First-principles data

BaBiF$_{6}$ (R$\bar{3}$m), at 8 gigapascals | PBEsol+D3 | density of states within about 0.2 eV of the Fermi level: 0.387 states/eV per atom
NaPdAu$_{3}$C$_{6}$N$_{6}$ (P312), at 12 gigapascals | r2SCAN | change in volume: -20.93 %
C$_{18}$H$_{10}$Br$_{2}$N$_{2}$O$_{4}$ (P2$_{1}$/c), at 1 gigapascals | HSE06+D3(BJ) | calculated band gap: 2.29 eV
Nb$_{4}$Au$_{3}$ (P6/mmm) | PET-OMat-S (machine-learned potential) | elastic constant C44: 48.15 GPa | Poisson's ratio (Hill average): 0.362 | longitudinal speed of sound in a polycrystal: 4.403 km/s | transverse speed of sound in a polycrystal: 2.046 km/s | elastic Debye temperature: 260.8 K
LaCmBr$_{3}$Cl$_{3}$ (P$\bar{6}$), uniaxial strain ε = -3% along [11$\bar{2}$0] | MVS | net moment: 0.88 μB per atom
Sc$_{2}$S$_{2}$Se (R$\bar{3}$m) | LDA | shear modulus (Hill average): 24.00 GPa | Young's modulus (Hill average): 60.69 GPa | elastic constant C11: 123.7 GPa | elastic constant C12: 32.56 GPa | elastic constant C13: 15.55 GPa
LaFCl$_{2}$ (R3m), at 8 gigapascals | HSE06+D3 (remark: doubtful: two programs disagree under rev-vdW-DF2) | calculated band gap: 5.30 eV
C10H4Br2N4S4 (P21/c) | HSE06+D3(BJ) | calculated smallest direct gap: 1.998 eV | hole mass (harmonic mean over directions): 1.225 m_e
PdS$_{2}$Br$_{6}$ (P$\bar{1}$) | rSCAN (remark: doubtful: it includes the strain energy of another functional's geometry) | energy of formation: -0.29 eV per atom
NpSi$_{2}$ (C2/c), (010) in-plane biaxial strain of +3%, no out-of-plane cell relaxation | PBEsol | density of states within about 0.4 eV of the Fermi level: 1.917 states/eV per atom | largest spin moment on one atom: 3.410 μB | energy relative to the unstrained cell: 28.78 meV/atom | mean in-plane stress, positive in tension: 8.047 GPa
La$_{2}$PdPtGe$_{2}$N$_{2}$ (P$\bar{4}$m2), uniaxial strain ∥ [110]: +1.6%, transverse dimensions constant | r2SCAN | calculated band gap: 0.00 eV
Ta$_{3}$TiCr$_{2}$Pt$_{2}$ (I4mm), in the Ta$_{3}$TiMo$_{2}$Pt$_{2}$ lattice | HSE06 | density of states within about 0.2 eV of the Fermi level: 0.573 states/eV per atom
V$_{3}$SnO$_{8}$ (P2) | MACE-MPA-0 (machine-learned potential) (remark: without LO-TO splitting) | top optical phonon: 697 cm⁻¹
Sr$_{2}$FeWSe$_{6}$ (Fm$\bar{3}$m) | PET-OMat-S (machine-learned potential) | energy of formation: -0.66 eV per atom
PtTe2 (P63/mmc) | HSE06+D3(BJ) | calculated band gap: 0.00 eV [expt.: PtTe2 (1T monolayer, P-3m1): band gap 0.51 eV (monolayer, film, scanning tunneling spectroscopy)]
CSe$_{2}$ (Cmce) | r2SCANh (remark: doubtful: it includes the strain energy of another functional's geometry) | energy relative to the Pbcn structure: -7.27 meV/atom
C$_{8}$H$_{18}$N$_{2}$Te$_{4}$ (C2/m), -1.5% (100) biaxial strain | rVV10 | volume: 13.6 Å³ per atom
Sc2Ni3MnGe4 (P-4m2), on the lattice of Y2Ni3MnGe4 | MS-PBEl (remark: doubtful) | net moment: 0.34 μB per atom
Ta$_{4}$Co$_{3}$Ir$_{3}$Al$_{6}$ (C2) | PBEsol | density of states within about 0.4 eV of the Fermi level: 0.805 states/eV per atom | spin polarisation near the Fermi level: -5.03 % | largest spin moment on one atom: 0.756 μB | energy relative to the Fmm2 order with 75% unlike pairs: -1.137 meV/atom
HfN (P6$_{3}$/mmc), uniaxial strain ε = -0.75% along [0001] | HSE06 | density of states within about 0.2 eV of the Fermi level: 0.196 states/eV per atom | energy relative to the unstrained cell: 1.146 meV/atom | uniaxial stress, positive in tension: -4.264 GPa
MgAuCl$_{3}$ (R$\bar{3}$), in the MgAgCl$_{3}$ lattice | HSE06 | calculated band gap: 3.71 eV
ZrNiGe (Pnma), uniaxial strain ∥ [100]: +3%, transverse dimensions constant | PBEsol+DMFT | largest lasting moment of a d shell in the paramagnet: 0.052 μB | largest instantaneous moment of a d shell: 1.016 μB | mass enhancement of the quasiparticles: 1.175
CS$_{2}$ (P4$_{2}$/mnm), at 6 gigapascals | GW (G0W0@r2SCAN) | calculated band gap: 3.55 eV
Zr$_{2}$CoRuSi$_{2}$ (C2/m) | r2SCAN | volume: 15.4 Å³ per atom
NbGaF3 (Pm-3m) | vdW-DF3-opt1 | density of states within about 0.2 eV of the Fermi level: 1.194 states/eV per atom
Zr$_{2}$NiSi$_{3}$ (Fmmm) | PBEsol+DMFT | calculated band gap: 0.00 eV
ZrCu$_{4}$Ga (F$\bar{4}$3m) | HSE12 | calculated band gap: 0.00 eV
FeCoAl$_{2}$ (P4/mmm) | PBEsol+SOC | net moment: 0.12 μB per atom
Ru$_{5}$Co$_{7}$ (P3m1) | PBEsol | volume: 11.8 Å³ per atom
ScHI$_{2}$ (R3m) | optB88-vdW | calculated smallest direct gap: 2.484 eV
AsCl3 (R-3), at 2 GPa | evGW0@PBEsol | calculated band gap: 5.70 eV
Ba2FePtO6 (Fm-3m) | PBEsol+SOC | density of states within about 0.2 eV of the Fermi level: 0.506 states/eV per atom | largest spin moment on one atom: 3.621 μB | largest orbital moment on one atom, in size: 0.121 μB